Simulation summary

When substitutional Ge on the O site (site 1 of 2) in Rh2O3(II)-type alumina (1 of 24 replaced) is calculated with r²SCAN, the calculated largest spacing between adjacent energy levels near the Fermi level is 1.494 eV and the calculated occupied-unoccupied gap is 1.004 eV. In the lab, undoped Al2O3 (α, R-3c) shows a band gap of 8.7 eV (single crystal).
When a neutral missing Bi atom (5-fold site) in monoclinic BiAt [C2/m] (24-atom host supercell) is calculated with HSE06+D3(BJ), the calculated largest spacing between adjacent energy levels near the Fermi level is 0.632 eV and the calculated occupied-unoccupied gap is 0.000 eV.
When trigonal InSb5Te9 [P3m1] is calculated with PBEsol0 (remark: doubtful), the calculated largest spacing between adjacent energy levels near the Fermi level is 0.747 eV and the calculated occupied-unoccupied gap is 0.747 eV.
We ran PBEsol on substitutional Bi on the Ge site in tetragonal Al2ZnGeN4 [I-42m] (1 of 5 replaced) and found that its calculated largest spacing between adjacent energy levels near the Fermi level is 1.363 eV and its calculated occupied-unoccupied gap is 0.000 eV.
When Cs2PdTe2 [Pbam] is calculated with HSE06, the calculated largest spacing between adjacent energy levels near the Fermi level is 1.689 eV and the calculated occupied-unoccupied gap is 1.689 eV.
When substitutional Nb on the W site in triclinic WK2O3S [P-1] (1 of 4 replaced) is calculated with HSE06, the calculated largest spacing between adjacent energy levels near the Fermi level is 2.584 eV, the calculated occupied-unoccupied gap is 1.910 eV, the total spin moment m_s of the cell is 1 Bohr magnetons and the largest local spin magnetic moment μ_spin is 0.465 Bohr magnetons.
We ran HISS on rhombohedral ReIn6Se7 [R3] (dopants close together) and found that its calculated largest spacing between adjacent energy levels near the Fermi level is 1.671 eV, its calculated occupied-unoccupied gap is 1.671 eV, its total spin moment m_s of the cell is 4 Bohr magnetons and its largest local spin magnetic moment μ_spin is 1.185 Bohr magnetons.
When monoclinic SnGe3O8 [C2/m] is calculated with HSE06, the calculated largest spacing between adjacent energy levels near the Fermi level is 3.395 eV and the calculated occupied-unoccupied gap is 3.395 eV.
When neutral interstitial Ar in trigonal sodium hexafluorozirconate [P-31m] (27-atom host supercell) is calculated with DD-r2SCANH, the calculated largest spacing between adjacent energy levels near the Fermi level is 12.74 eV and the calculated occupied-unoccupied gap is 12.74 eV.
When a neutral P vacancy in SrCaPI [R3m] (28-atom cell) is calculated with HSE06, the calculated largest spacing between adjacent energy levels near the Fermi level is 1.066 eV and the calculated occupied-unoccupied gap is 0.000 eV.
We ran HSE06 on monoclinic Ga4MgO7 [C2/c] and found that its calculated largest spacing between adjacent energy levels near the Fermi level is 4.517 eV and its calculated occupied-unoccupied gap is 4.517 eV.
We ran LDA on tetragonal zinc orthotitanate [P4_322] and found that its calculated largest spacing between adjacent energy levels near the Fermi level is 2.256 eV and its calculated occupied-unoccupied gap is 2.256 eV. As measured, Zn2TiO4 (cubic inverse spinel, Fd-3m) has an optical gap of 3.56 eV (direct Tauc plot, phase assigned within multiphase powder, diffuse reflectance Tauc plot).
We ran r2SCAN+rVV10 on Pb substituting for Si (site 2 of 2) in kyanite (Al2SiO5) [P-1] (1 in 4) (remark: doubtful: the cell isn't fully relaxed) and found that its calculated largest spacing between adjacent energy levels near the Fermi level is 3.156 eV and its calculated occupied-unoccupied gap is 3.121 eV. In experiments on undoped Al2SiO5 (kyanite, P-1), the band gap is 9.4 eV (300 K, normal-incidence specular reflectance).
When triclinic Mo2Hg2O7 [P-1] is calculated with HSE06, the calculated largest spacing between adjacent energy levels near the Fermi level is 3.398 eV and the calculated occupied-unoccupied gap is 3.398 eV.
When Sb3AsS6 [P21/m] is calculated with r2SCAN+D3(BJ), the calculated largest spacing between adjacent energy levels near the Fermi level is 0.455 eV and the calculated occupied-unoccupied gap is 0.455 eV.
When Sc substituting for Ca in rock-salt CaO [Fm-3m] (12.5% Sc) is calculated with r2SCANh, the calculated largest spacing between adjacent energy levels near the Fermi level is 4.406 eV and the calculated occupied-unoccupied gap is 0.000 eV. When undoped CaO (NaCl type, Fm-3m) is measured, the band gap is 7.0 eV (approximate value).
We ran HSE06+D3(BJ) on rhombohedral Bi2Se3 [R-3m] and found that its calculated largest spacing between adjacent energy levels near the Fermi level is 0.837 eV and its calculated occupied-unoccupied gap is 0.837 eV. Measurements on Bi2Se3 (R-3m) find a band gap of 0.16 eV (layered, ambient-pressure phase, optical).
We ran r2SCAN+D4 on substitutional Zn on the Hg site (site 2 of 2) in monoclinic HgCdMgS3 [Cm] (1 of 4 replaced) and found that its calculated largest spacing between adjacent energy levels near the Fermi level is 1.665 eV and its calculated occupied-unoccupied gap is 1.665 eV.
When substitutional Se on the Br site in monoclinic YClBr2 [C2/m] (1 of 16 replaced) is calculated with GW (G0W0 from r2SCAN) (remark: doubtful), the calculated largest spacing between adjacent energy levels near the Fermi level is 3.120 eV.
We ran PBEsol on substitutional As on the Se site (site 1 of 7) in monoclinic Zn2Cd5Se7 [Cm] (1 of 21 replaced) and found that its calculated largest spacing between adjacent energy levels near the Fermi level is 0.264 eV and its calculated occupied-unoccupied gap is 0.000 eV.
We ran HISS on substitutional W on the Ge site in monoclinic Ge2N2O [Cm] (1 of 12 replaced) (remark: doubtful) and found that its calculated largest spacing between adjacent energy levels near the Fermi level is 2.591 eV.
We ran PBEsol on a neutral Ti antisite on the Hf site in monoclinic TiHf2GeO8 [P2/m] (24-atom host supercell) and found that its calculated largest spacing between adjacent energy levels near the Fermi level is 2.003 eV and its calculated occupied-unoccupied gap is 2.003 eV.
When monoclinic lithium hexatitanate [C2/m] is calculated with HSE06, the calculated largest spacing between adjacent energy levels near the Fermi level is 4.689 eV and the calculated occupied-unoccupied gap is 4.689 eV. Measurements on Li2Ti6O13 (C2/m) find a band gap of 3.52 eV (powder).
When orthorhombic Ag3PSe4 [Pmn2_1] is calculated with vdW-DF3-opt1, the calculated largest spacing between adjacent energy levels near the Fermi level is 0.353 eV and the calculated occupied-unoccupied gap is 0.353 eV.
When trigonal ZrHf4S9Se [P3m1] is calculated with optB88-vdW, the calculated largest spacing between adjacent energy levels near the Fermi level is 0.489 eV and the calculated occupied-unoccupied gap is 0.489 eV.
When monoclinic Zn5MgS5Se [Cm] is calculated with r²SCAN, the calculated largest spacing between adjacent energy levels near the Fermi level is 2.591 eV and the calculated occupied-unoccupied gap is 2.591 eV.
When substitutional Se on the I site (site 4 of 4) in monoclinic cesium tetraiodoferrate(III) [P2_1/c] (1 of 16 replaced) is calculated with DD-RSH-CAM (remark: not the ground state), the calculated largest spacing between adjacent energy levels near the Fermi level is 2.328 eV, the calculated occupied-unoccupied gap is 2.328 eV, the total spin moment m_s of the cell is 19 Bohr magnetons and the largest local spin magnetic moment μ_spin is 4.285 Bohr magnetons.
When neutral interstitial O in monoclinic AlInSc4N6 [P2/m] (24-atom host supercell) is calculated with mBJ, the calculated largest spacing between adjacent energy levels near the Fermi level is 1.813 eV and the calculated occupied-unoccupied gap is 1.813 eV.
When substitutional Ta on the Y site in y-yttrium disilicate (1 of 8 replaced) is calculated with DSH, the calculated largest spacing between adjacent energy levels near the Fermi level is 4.579 eV, the calculated occupied-unoccupied gap is 3.998 eV, the total spin moment m_s of the cell is 2 Bohr magnetons and the largest local spin magnetic moment μ_spin is 1.096 Bohr magnetons.
We ran HSE06 on a neutral missing S atom (site 4 of 5) in monoclinic Cr3KS5 [C2/m] (36-atom host supercell) (remark: not the ground state; doubtful) and found that its calculated largest spacing between adjacent energy levels near the Fermi level is 0.492 eV.
We ran PBEsol on substitutional Pb on the Al site in elpasolite-type AlNaRb2F6 (1 of 4 replaced) and found that its calculated largest spacing between adjacent energy levels near the Fermi level is 3.928 eV and its calculated occupied-unoccupied gap is 0.229 eV.
We ran MGGAC on a neutral Mg antisite on the Au site in tetragonal GaAuMg2Se4 [I-42m] (32-atom host supercell) and found that its calculated largest spacing between adjacent energy levels near the Fermi level is 1.980 eV and its calculated occupied-unoccupied gap is 0.000 eV.